Simulation summary

N12-SX gives Mg4TeSeS10 in P-1 a density of states N(E) averaged over approximately E$_{F}$ ± 0.4 eV of 0.147 states/eV per atom. DFT (LDA) gives Cr1 Pt6 Ru2 in C2/m (remark: not the ground state) a density of states N(E) averaged over approximately E$_{F}$ ± 0.2 eV of 1.265 states/eV per atom, a spin polarization P close to the Fermi level of 9.53 % and a highest spin moment of any atom of 1.391 μ_B. PET-OMat-S (machine-learned potential) gives C8 Cr3 Hf2 Ta3 in P2/m (uniaxially strained by +3% along [001]) an E(ε) − E(0) of 9.600 meV/atom and an applied uniaxial stress (σ > 0 for tension) of 9.925 GPa. DFT-r2SCAN predicts that As4 Bi1 La5 in I4/mmm (uniaxially strained by -3% along [110]) has an a of 4.398 Å, a length of lattice vector c of 31.54 Å, a crystal density of 6.553 g/cm3, a mean NN distance of 3.055 Å, a minimum distance from Bi to its nearest neighbors of 3.056 Å and a longest Bi bond length in the first coordination shell of 3.300 Å. LDA (VWN) gives Br1 P1 Po1 in P3m1 an orientationally averaged effective hole mass (harmonic average) of 0.144 m0. DFT-HSE06 gives RbCdInI4Br2 in C2 a theoretical electronic band gap of 2.97 eV. DFT-PBEsol gives Ca2 Ge1 Si1 Sr2 in P-4m2 a lowest ω$_{opt}$(Γ) (< 0 if imaginary) of 52.66 cm-1. HSE06+D3 predicts that C34H44 in P-1 (at 1 GPa) has an a of 5.221 Å, a unit cell dimension b of 8.264 Å, a length of lattice vector c of 14.57 Å, a crystal density of 1.252 g/cm3, a mean NN distance of 1.127 Å and a minimum distance from C to its nearest neighbors of 1.078 Å. As measured, C34H44 (P-1) has a = 5.392, b = 8.66, c = 15.19 Å (single crystal, 223.2 K, single-crystal X-ray diffraction, on the paper's own axes). DFT-PBEsol predicts that Fe3Si in Fm-3m (-3% uniaxial strain along [111]) has a V/N of 10.4 Å³ per atom. Measurements on unstrained Fe3Si (Fm-3m) find a volume of 11.34 Å³/atom (diffraction). mBEEF gives Co1 Nb2 Ru3 in Cmmm a density of states N(E) averaged over approximately E$_{F}$ ± 0.2 eV of 0.832 states/eV per atom. PET-MAD-S 1.6+D3(BJ) (machine-learned potential) predicts that Br3 Cu1 Fr4 in Cmmm (remark: doubtful: it relaxed to a cell whose proportions differ from the given one's by over 8%) has a formation energy per atom of -1.36 eV per atom. DFT-HSE06 predicts that Co1 Hf3 Sb2 Ti3 in P-62m has a lowest ω$_{opt}$(Γ) (< 0 if imaginary) of 95.82 cm-1.